Calculated properties

| compound | space group | functional | result | experiment |
|---|---|---|---|---|
| Ge1 Na2 S4 Sr1 | R3c, rhombohedral | DFT-LDA | a 23.058 Å; unit cell dimension c 6.805 Å | a = 23.543, c = 6.946 Å (296 K, diffraction) |
| gadolinium(III) nitride | Fm3̄m, cubic | r2SCAN meta-GGA | a 4.998 Å | a = 4.99 Å (NaCl type) |
| Ni2TaAl | Fm-3m | RPBE | a 6.028 Å | a = 5.96 Å |
| Li2WO3(TeO3) | P21/c | HSE06+D3 | a 5.320 Å; b-axis length 12.744 Å; unit cell dimension c 8.388 Å; lattice parameter β 125.13 ° | - |
| barite-type barium chromate(VI) | - | DFT-LDA | a 8.942 Å; b-axis length 5.332 Å; unit cell dimension c 7.169 Å | a = 9.103, b = 5.526, c = 7.337 Å (diffraction, on the paper's own axes) |
| Cs2Cd3Te4 | Ibam | r2SCAN meta-GGA | a 6.808 Å; b-axis length 13.270 Å; unit cell dimension c 15.718 Å | a = 6.667, b = 13.01, c = 15.39 Å (diffraction, on the paper's own axes) |
| As2 Cd4 I3 | Pa3̄, cubic | HSE06 hybrid DFT | a 13.189 Å | a = 12.993 Å (diffraction) |
| A15 Mo₃Al | - | DFT-LDA | a 4.888 Å | a = 4.95 Å (A15) |
| pyrite-type osmium ditelluride | - | r2SCAN meta-GGA | a 6.441 Å | a = 6.382 Å (pyrite type) |
| lithium gallium disulfide | Pna2₁, orthorhombic | AM05 | a 6.536 Å; b-axis length 7.889 Å; unit cell dimension c 6.245 Å | a = 6.516, b = 7.864, c = 6.221 Å (powder X-ray diffraction, on the paper's own axes) |
| VCo₃ intermetallic | P6₃/mmc, hexagonal | RPBE | a 5.048 Å; unit cell dimension c 12.298 Å | a = 5.032, c = 12.27 Å (diffraction) |
| tin hexathiohypodiphosphate | Pc, monoclinic | r2SCAN meta-GGA | a 6.609 Å; b-axis length 7.581 Å; lattice parameter β 123.93 ° | a = 9.378, b = 7.488, c = 6.513 Å (ferroelectric monoclinic Pn, Pn setting, x-ray diffraction, on the paper's own axes) |
| rock salt gadolinium monoarsenide | - | DFT (PBE) | a 5.892 Å | a = 5.86 Å (NaCl structure) |
| Na1 P2 S6 Sm1 | P2₁/c, monoclinic | r2SCAN+D4 | a 11.578 Å; b-axis length 7.314 Å; unit cell dimension c 11.055 Å; lattice parameter β 111.48 ° | - |
| half-Heusler zirconium nickel stannide | - | MS2 | a 6.089 Å | a = 6.11 Å (half-Heusler, MgAgAs type) |
| alpha-silver gallate | - | r2SCAN+rVV10 | a 2.971 Å; unit cell dimension c 18.587 Å | a = 2.989, c = 18.534 Å (3-layer polytype, powder) |